| Formula | Space group | Functional | Volume [Å³/atom] | lab value |
|---|---|---|---|---|
| AgTi6S12 | C2/m | DFT (r2SCAN) | 20.3 | - |
| MgB2O4 | Ama2 | DFT (r2SCAN) | 8.0 | - |
| elpasolite Cs2NaSmCl6 | - | r2SCAN+rVV10 | 31.0 | - |
| Hf2Ta2O9 | P-1 | DFT (r2SCAN) | 10.3 | - |
| V2O5 | I213 | DFT (r2SCAN) | 29.1 | V2O5 (Pmmn): volume 12.65 Å³/atom (diffraction) |
| NaBa2ZrN3 | P4/nmm | DFT (r2SCAN) | 18.9 | - |
| Tl2TeSe4 | C2/m | r2SCAN+rVV10 | 29.1 | - |
| Cs3YBr6 | P21/c | DFT (r2SCAN) | 44.3 | - |
| SrTi(BO3)2 | P-31c | DFT (r2SCAN) | 11.3 | - |
| CuVF8 | P2/c | r2SCAN+U | 12.6 | - |
| alpha-Fe2O3 | R-3c | hybrid DFT (HSE06) | 10.0 | volume 10.09 Å³/atom (diffraction) |
| Mg2Cu2ZnSi | Cmcm | DFT (r2SCAN) | 14.5 | - |
| CsRbPa2Se6 | Amm2 | DFT (r2SCAN) | 33.3 | - |
| NiMn2P3O9F3 | P212121 | r2SCAN+rVV10 | 11.8 | - |
| LiAgLu2Te4 | R3m | hybrid DFT (HSE06) | 29.7 | - |
| LiSrSeF | P4/nmm | HSEsol | 18.4 | - |
| NiAs-type TiSe | - | DFT (PBE) | 17.2 | volume 17.06 Å³/atom (diffraction) |
| C5H2NBrCl4 | P1 | r2SCAN+D4 | 18.4 | - |
| LaCrThN4 | I4mm | DFT (r2SCAN) | 13.1 | - |
| Bi2O2S | Pnnm | DFT (PBE) | 18.7 | - |
| AcMg3N3 | P63/mmc | DFT (r2SCAN) | 15.0 | - |
| Cs10Cu9Br6Cl14 | P-1 | DFT (r2SCAN) | 35.5 | - |
| CdMn3S4 | P-43m | DFT (r2SCAN) | 22.4 | - |
| ThNiIn | P-62m | DFT (r2SCAN) | 21.4 | - |